[r2SCAN meta-GGA] Ba3IrO6 in I4/m: volume = 16.5 Å³/atom
[r2SCAN meta-GGA] Mn2FeRhSi in P21: volume = 13.4 Å³/atom
[r2SCAN meta-GGA] Ti3MnC in P4/nmm: volume = 13.9 Å³/atom
[r2SCAN meta-GGA] Sn2Si in P-1: volume = 30.1 Å³/atom
[r2SCAN meta-GGA] Mg5Si in P4/nmm: volume = 22.0 Å³/atom
[r²SCAN+rVV10] CuSnOF7 in P4mm: volume = 13.8 Å³/atom
[r2SCAN meta-GGA] Ag3VO4 in P21212: volume = 14.1 Å³/atom [expt.: Ag3VO4 (C2/c): volume = 14.58 Å³/atom (100 K, diffraction)]
[r²SCAN+U] V2WO7 in P21/c: volume = 10.6 Å³/atom
[r2SCAN meta-GGA] Ba2NiAs2 in P63/mmc: volume = 28.6 Å³/atom
[r²SCAN+rVV10] FeP3N6 in Pna21: volume = 11.3 Å³/atom
[HSE06 hybrid DFT] K2TiSi3O9 in P63/m: volume = 13.3 Å³/atom [expt.: volume = 13.14 Å³/atom (diffraction)]
[r2SCAN meta-GGA] TiInC in P4/nmm: volume = 15.4 Å³/atom
[r2SCAN meta-GGA] Mn8Si in P21/m: volume = 13.4 Å³/atom
[r2SCAN meta-GGA] BaBiSbSe2 in Pm: volume = 34.5 Å³/atom
[r2SCAN meta-GGA] BaCu4N2 in P-1: volume = 15.0 Å³/atom
[r²SCAN+U] GeVO4 in P-1: volume = 9.5 Å³/atom